Computed values

Compound; Symmetry; Functional; Remark; Formation energy [eV/atom]; experimental value
SnCuNi2; #160; PBE; doubtful: it includes the strain energy of another functional's geometry; -0.03; -
Ge3TiO8; #65; SevenNet-0 (machine-learned potential); doubtful: it relaxed to a cell whose proportions differ from the given one's by over 8%; -1.51; -
Sn3Au; #139; WC; doubtful: it includes the strain energy of another functional's geometry; 0.00; -
WTiSi4; #38; PBE; doubtful: it includes the strain energy of another functional's geometry; -0.21; -
delta-lithium aluminium oxide; -; MACE-MPA-0+D3(BJ) (machine-learned potential); -; -2.94; LiAlO2 (phase not stated): formation enthalpy -284.5 kcal/mol
Cu2AsF; P-4m2; SevenNet-0 (machine-learned potential); doubtful: it relaxed to a cell whose proportions differ from the given one's by over 8%; -0.53; -
Ti2ZrBa3O9; #38; revTPSS; doubtful: it includes the strain energy of another functional's geometry; -3.22; -
BiSbTe3; R3m; PBE+D3(BJ); -; -0.18; -
zircon-type lutetium(III) phosphate; #141; PBEsol; -; -3.10; formation enthalpy -1956 kJ/mol (powder, 298.15 K, oxide-melt solution calorimetry)
CdPbS2; #8; LDA; doubtful: it includes the strain energy of another functional's geometry; -0.43; -
Hf4Al2CN; P-3m1; PET-OMat-S (machine-learned potential); -; -0.92; -
PbCdSeTe; #156; RPBE; -; -0.48; -
ZnHgSTe; #156; r²SCAN; -; -0.36; -
TaSbO5; P2/m; LDA; doubtful: it includes the strain energy of another functional's geometry; -2.35; -
Hg3BeS3Te; #25; PBEsol; -; -0.06; -
CuRuPtMo9; #99; PBE; doubtful: it includes the strain energy of another functional's geometry; 0.12; -